| Formula | Space group | Case | experiment | Functional | Remark | Computed smallest direct gap [eV] |
|---|---|---|---|---|---|---|
| orthorhombic AgBiPCl | Pmn2<sub>1</sub>, orthorhombic | +1.5% [100] uniaxial strain | - | PBE0 | - | 1.556 |
| rhombohedral BaTiO<sub>3</sub> | R3m, rhombohedral | - | BaTiO3 (tetragonal, P4mm): smallest direct gap = 3.13 eV (single crystal, 298 K, from k^2 extrapolation, optical absorption edge) | RPBE | - | 3.326 |
| rhombohedral GeSi<sub>2</sub>N<sub>4</sub> | R3m, rhombohedral | - | - | HSE06@PBE | - | 4.039 |
| spinel CdIn<sub>2</sub>O<sub>4</sub> | Fd-3m, cubic | -3% equibiaxial strain in (110), other strain components zero | - | HSE06@PBE | - | 2.619 |
| orthorhombic ordered W<sub>0.75</sub>Mo<sub>0.25</sub>Se<sub>2</sub> | Imm2, orthorhombic | +1.5% [001] uniaxial strain | - | GFN1-xTB (tight binding) | - | 1.330 |
| LiI | Fm-3m | - | band gap = 6.4 eV | r²SCAN+D3(BJ) | - | 5.269 |
| monoclinic H<sub>3</sub>TeCCl<sub>3</sub> | P2<sub>1</sub>/c, monoclinic | +2% [010] uniaxial strain | - | r²SCAN+rVV10 | - | 3.383 |
| InAlP2 | P3m1 | - | Al0.5In0.5P (alloy, F-43m): smallest direct gap = 2.69 eV (film, 5 K) | HSE06@PBE | - | 2.124 |
| TiOF2 | P4/mmm | at 4.5 GPa | - | WC | - | 2.171 |
| trigonal ordered Ga<sub>0.5</sub>Al<sub>0.5</sub>Sb | P3m1, trigonal | ε<sub>biax</sub> = -3% in the (11-20) plane | - | PBE0 | - | 1.094 |
| monoclinic ordered In<sub>0.25</sub>Ga<sub>0.75</sub>N | Pm, monoclinic | -2% [010] uniaxial strain | In0.25Ga0.75N (alloy, wurtzite, P63mc): band gap = 2.71 eV (film, spectroscopic ellipsometry) | DFT (LDA) | - | 0.737 |
| cubic CsPbBr<sub>3</sub> | - | 0.5 GPa | - | hybrid DFT (HSE06) | - | 2.243 |
| BiSbSeTe2 | R3m | - | - | r²SCAN+rVV10 | - | 0.175 |
| tetragonal ordered Hf<sub>0.5</sub>Ti<sub>0.5</sub>O<sub>2</sub> | I4<sub>1</sub>md, tetragonal | - | - | hybrid DFT (HSE06) | - | 4.092 |
| trigonal ordered Sn<sub>0.125</sub>Si<sub>0.875</sub>C | P3m1, trigonal | - | - | HSE06@PBE | - | 3.492 |
| monoclinic ordered In<sub>0.75</sub>Al<sub>0.25</sub>Sb | Cm, monoclinic | ε<sub>biax</sub> = +1% in the (010) plane | - | DFT (r2SCAN) | - | 0.287 |
| trigonal Ge<sub>2</sub>Bi<sub>2</sub>Te<sub>5</sub> | - | - | - | DFT (LDA) | - | 0.638 |
| PbSiO3 | Pm-3m | +0.8% biaxial strain in the (111) plane | - | DFT (PBE) | - | 3.047 |
| WMoSe4 | P-6m2 | - | WMoSe4 (alloy, P63/mmc): smallest direct gap = 1.6 eV (80 K, reflectance) | HSE06@PBE | - | 1.787 |
| rhombohedral H<sub>2</sub>TaNbO<sub>6</sub> | R3, rhombohedral | - | - | DFT (PBEsol) | - | 2.789 |
| CuPt-ordered In2PAs | R3m | +1% uniaxial strain along [0001], other dimensions held | - | PBE0 | - | 1.163 |
| monoclinic TiSiO<sub>4</sub> | C2, monoclinic | +1.5% [001] uniaxial strain | - | HSEsol | - | 5.379 |
| tetragonal BaPbTi<sub>2</sub>O<sub>6</sub> | I4mm, tetragonal | - | - | hybrid DFT (HSE06) | doubtful: the k-points may have missed a band edge, or a crossing of bands | 3.710 |
| hexagonal GaN | P-6m2, hexagonal | - | GaN (wurtzite, P63mc): band gap = 3.5 eV | GW (G0W0@PBE) | - | 2.554 |
| orthorhombic ordered GaP<sub>0.5</sub>As<sub>0.5</sub> | Pmn2<sub>1</sub>, orthorhombic | +1.6% [010] uniaxial strain | GaP0.5As0.5 (alloy, F-43m): smallest direct gap = 2.04 eV (polycrystal, 1e+17 carriers per cm³, 300 K, electroreflectance) | HSE06@PBE | - | 1.865 |
| trigonal Mg<sub>2</sub>SnO<sub>4</sub> | P-3m1, trigonal | - | - | optB86b-vdW | - | 2.103 |
| trigonal ordered Ga<sub>0.5</sub>Al<sub>0.5</sub>N | P3m1, trigonal | ε<sub>biax</sub> = -0.8% in the (11-20) plane | - | PBE0@PBE | - | 4.629 |
| monoclinic ZrPtSe<sub>4</sub> | P2/m, monoclinic | - | - | r²SCAN0 | - | 1.766 |
| monoclinic Sn<sub>2</sub>Ge<sub>2</sub>Se<sub>3</sub>Te | Pm, monoclinic | [010], [001] shear strain component = +1.12% | - | TASK | - | 1.155 |
| hexagonal In<sub>2</sub>GaAlS<sub>6</sub> | P-6m2, hexagonal | - | - | PBE+D3 | - | 0.223 |
| ordered W<sub>0.5</sub>Mo<sub>0.5</sub>S<sub>2</sub> | - | sheet | - | DFT (r2SCAN) | - | 1.810 |
| orthorhombic Cu<sub>2</sub>ScGaO<sub>4</sub> | Imm2, orthorhombic | - | - | hybrid DFT (HSE06) | - | 2.983 |